First-principles data

LDA predicts that a neutral Y-site vacancy in Sc4YN5 in I4/mmm (50-site supercell) has a density of states within about 0.4 eV of the Fermi level of 0.211 states/eV per atom.
GGA-PBEsol predicts that the (110) surface of zincblende ZnTe (4.4 Å thick film) has a computed band gap of 2.47 eV. Measurements on bulk ZnTe (F-43m) find a band gap of 2.39 eV (2 K).
HSE06@PBE gives an isolated sheet of AuLiI4 in P21/c (1 monolayer) an ionization potential of 6.66 eV.
HSE06 gives a neutral Hf vacancy in HfTiO4 in P21/m (24-atom cell) a computed widest gap near the Fermi level of 3.945 eV and a computed gap between filled and empty levels of 3.945 eV. As measured, HfTiO4 (orthorhombic, Pbcn) has an optical gap of 3.42 eV (film, annealed, indirect allowed transition, XPS Hf:Ti 0.38:0.62, optical absorption).
GGA-PBE gives the (110) surface of SiO2 in C2221 (8.8 Å thick film) an ionization potential of 7.13 eV. As measured, SiO2 (amorphous) has an ionisation energy of 9.4 eV.
GGA-PBE gives the (110) surface of half-Heusler PtMnSb (8.8 Å thick film) a net magnetic moment of 1.35 μB per atom.
GGA-PBEsol predicts that Sn2Hf2CaSr3O12 in P-4 (remark: doubtful) has a hole mass (harmonic mean over directions) of 2.622 m_e.
r²SCAN predicts that As substituting for Si in LaCu2Si2 in I4/mmm (1 in 10) has a substitution energy of -0.57 eV.
GGA-PBE gives the (110) surface of Cs2BrI in P4/mmm (12.4 Å film) (remark: doubtful: it includes the strain energy of another functional's geometry) a surface energy of 0.12 J/m².
GGA-PBEsol gives the (010) surface of GeSiN2O in Cc (5.7 Å thick film) (remark: doubtful: it includes the strain energy of another functional's geometry) a surface energy of 1.88 J/m².
WC gives the (110) surface of TiVSi4 in F222 (4.0 Å film) a density of states within about 0.2 eV of the Fermi level of 0.668 states/eV per atom.
r²SCAN predicts that P substituting for Ge in Si3C2Ge in P21 (1 in 4) has a substitution energy of -0.48 eV.
MACE-MPA-0 (machine-learned potential) gives an isolated sheet of FeCl3 in P312 (1 monolayer) (remark: doubtful: it includes the strain energy of another functional's geometry) a formation energy of -0.84 eV per atom.
GGA-PBEsol gives a neutral Sn-site vacancy in WSnO4 in I41md (supercell size: 24 atoms, reference: pure elements) a formation energy of 0.37 eV.
GGA-PBE gives a neutral N vacancy (site 6 of 6) in GaAl5N6 in Cm (36-atom cell) a mean outward shift of the defect site's first shell of neighbours of -0.031 Å and a largest shift of a host atom of 0.077 Å.
GGA-PBEsol predicts that ordered Ta0.5Nb0.5N in Pmm2 has a density of states within about 0.4 eV of the Fermi level of 0.093 states/eV per atom, a shear modulus (Hill average) of 243.1 GPa and a Young's modulus (Hill average) of 592.6 GPa.
GGA-PBE predicts that Pb4SnSeS4 in Imm2 has a density of 7.054 g/cm³, a mean distance to the nearest neighbour of 2.961 Å, a lattice constant a of 4.247 Å, a lattice constant b of 6.015 Å, a lattice constant c of 21.28 Å and a mean distance from S to its 6 nearest neighbours of 2.998 Å.
LDA predicts that TaSiAs in P4/nmm (remark: doubtful: it includes the strain energy of another functional's geometry) has a formation energy of -0.58 eV per atom.
PBE+D3(BJ) predicts that a sheet of BiSbSe3 in R3m (1 layer) (remark: doubtful) has an electron affinity of 4.88 eV.
GGA-PBEsol predicts that the (110) surface of Heusler Co2MnSi in Fm-3m (7.9 Å thick film) has a mean distance to the nearest neighbour of 2.349 Å, a distance between the film's outermost nuclei of 6.114 Å and a shortest distance between two atoms of 2.287 Å.
LDA+U gives MnCoSrBaO5 in Pmmm a net magnetic moment of 0.67 μB per atom.
HSEsol gives Zn substituting for Ga (site 2 of 3) in Ga5InN6 in R3 (20% Zn) (remark: doubtful: the k-mesh, or the interpolation on it, may be too coarse) a computed widest gap near the Fermi level of 1.881 eV, a net spin moment of the cell of 0.480 μB and a largest spin moment on one atom of 0.105 μB.
GGA-PBE gives an isolated sheet of BiSnSbTe4 in R3m (1 monolayer) (remark: doubtful) an electron affinity of 4.25 eV.
WC gives the (001) surface of CuCo in P2/m (18.2 Å thick film) a net magnetic moment of 0.80 μB per atom.